First-principles data

Formula; Symmetry; System; expt.; Theory; Remark; Result
VPt3; Pm-3m; -2% uniaxial strain along [111]; unstrained VPt3 (Pm-3m): saturation moment per atom 0.025 μB (4.2 K, high-field magnetization to 150 kOe); HSE06 hybrid DFT; doubtful; total magnetic moment per atom 0.33 μB per atom
magnesium selenide; P42/mnm; biaxial ε_∥ = -0.8%, (100) plane; "unstrained MgSe (phase not stated): refractive index 2.42 (at 589 nm); unstrained MgSe (rock-salt, Fm-3m): electronic permittivity 5.95"; PBEsol+D4; -; "lowest Γ-point phonon frequency excluding acoustic modes (imaginary reported as negative) 22.36 cm^-1; relative permittivity ε_r (electronic contribution, averaged over directions) 4.571; orientationally averaged refractive index in the long-wavelength limit 2.138"
Se6Sn2Zr; R-3; biaxial ε_∥ = -3.6%, (0001) plane; -; optB88-vdW; -; lowest Γ-point phonon frequency excluding acoustic modes (imaginary reported as negative) -44.72 cm^-1
Ge2Ru3; P-3m1; -; -; GAM; -; density of states within about 0.2 eV of the Fermi energy 1.295 states/eV per atom
Ta6C5; C2/m; -1% biaxial strain in the (001) plane; -; r2SCAN+SOC; -; volume per atom 11.8 A^3/atom
BrCl3I8; P1; -2.25% (100) biaxial strain, out-of-plane dimension fixed; -; HSE06+D3(BJ); -; "computed smallest valence-to-conduction band gap at the same k-point 2.383 eV; ΔE vs. the undeformed cell 3.165 meV per atom; average in-plane normal stress (+ tensile, − compressive) -0.636 GPa"
P2Sc3Se; Immm; -; -; r2SCAN meta-GGA; -; "density 3.961 g/cm3; nearest-neighbor distance averaged over all atoms 2.629 Å; lattice constant a 3.780 Å; lattice parameter b 5.361 Å; unit-cell parameter c 11.41 Å; mean distance d_avg of the 6 nearest atoms from the P site 2.651 Å"
lutetium pyrosilicate; P21/c; -; -; DFT (PBEsol); doubtful; hole eff. mass (directional harmonic avg.) 1.811 m0
O4PdSr2; Cmmm; -; -; r2SCAN meta-GGA; -; heat of formation -1.98 eV per atom
BaBiSbO6; P312; -; -; r2SCAN meta-GGA; -; "isotropic average of the lattice thermal conductivity tensor at 300 K 4.937 W/m-K; κ_lat ⊥ c at 300 K 5.828 W/m-K; c-axis lattice thermal conductivity at 300 K 3.156 W/m-K; average lattice thermal conductivity of the isotopically pure crystal at 300 K 4.953 W/m-K"
Al2CaLa; Fm-3m; -; -; HISS; -; "density of states within about 0.2 eV of the Fermi energy 0.511 states/eV per atom; average v_F 6.390 10⁵ m/s; shear modulus (VRH average) 33.87 GPa; aggregate Young's modulus Y (VRH) 81.86 GPa; elastic tensor component C11 67.05 GPa; elastic tensor component C12 36.69 GPa"
magnesium cyanamide; I-4m2; -; -; r2SCAN-L; -; volume per atom 13.8 A^3/atom
CGa2Ru2Y; P4/mmm; -; -; rSCAN; doubtful: it includes the strain energy of another functional's geometry; heat of formation -0.48 eV per atom
Ge2TaTi; Pmmm; -; -; HISS; -; "density of states within about 0.2 eV of the Fermi energy 0.387 states/eV per atom; average v_F 6.542 10⁵ m/s"
magnesium orthotitanate; P-3m1; -; -; DD-r2SCANH; -; computed smallest valence-to-conduction band gap at the same k-point 7.631 eV
Nb2Ni; C2/m; -; -; r2SCAN meta-GGA; -; computed bandgap 0.00 eV
AuSiTa2; P4/mmm; -; -; DFT-LDA; -; volume per atom 15.5 A^3/atom
Lu2SSe2; Immm; -; -; DFT (PBEsol); doubtful; static ε_r 18.0
At4La4Se3Te; Cm; -; -; SCAN+rVV10; -; volume per atom 39.9 A^3/atom
Ba2O6SrZn3; C2; -; -; SevenNet-l3i5 (machine-learned potential); -; volume per atom 16.9 A^3/atom
Co2Ge2Y; I4/mmm; biaxial ε_∥ = -3%, (001) plane; -; r2SCAN meta-GGA; -; "density of states within about 0.2 eV of the Fermi energy 0.376 states/eV per atom; ΔE vs. the undeformed cell 23.31 meV per atom; average in-plane normal stress (+ tensile, − compressive) -8.453 GPa"
In4NAs3; Pmm2; -; -; GAM; -; density of states within about 0.4 eV of the Fermi energy 0.080 states/eV per atom
Cl2Mg2S; P-3m1; -; -; rev-vdW-DF2; without LO-TO splitting; highest phonon wavenumber at q = 0 (without LO–TO splitting) 380 cm^-1
magnesium metagermanate ilmenite; -; -; volume 9.67 Å³/atom (diffraction); r2SCAN meta-GGA; -; volume per atom 9.7 A^3/atom